Computed values

Q: What does rev-vdW-DF2 give for a free-standing 2D crystal of monoclinic IrNb2S6 [C2/m] (layer number N = 1)?
A: The calculated band gap is 0.0 eV.

When Cd0.5Zn0.5S0.5Se0.5 (wurtzite, P63mc) is measured, the band gap is 2.45 eV (film, 300 K, optical transmission).
Q: What does HISS give for orthorhombic CdSSeZn [Pmn21]?
A: The calculated band gap is 2.7 eV.

Task: estimate the HSEsol result for the (110) surface of Ni4Si [I4/m] (15.3 Å film).
Answer: calculated band gap 0.0 eV

Task: estimate the HSE result for the (100) face of tetragonal Cd5OS4 [I-4m2] (thickness t = 8.1 Å) (remark: doubtful: the cells may differ in a second way, such as a distortion that only some of them made, so their differences needn't come from the stated change).
Answer: calculated band gap 2.1 eV

Task: estimate the HISS+SOC result for the (001) face of orthorhombic BaMgO2 [Pnma] (thickness t = 6.0 Å).
Answer: calculated band gap 4.6 eV

Q: What does HSE give for a (100)-oriented film of Pd2Si2Y (approximately 8 Å thick, with Ni on the outermost Pd sites)?
A: The calculated band gap is 0.0 eV.

Q: What does DFT-LDA give for the (110) face of orthorhombic Cu2GeHgS2Te2 [Fmm2] (thickness t = 11.6 Å)?
A: The calculated band gap is 0.8 eV.

Task: estimate the WC result for a (101) film of VCr4Al (about 8 Å thick, with W for the outermost Cr).
Answer: calculated band gap 0.0 eV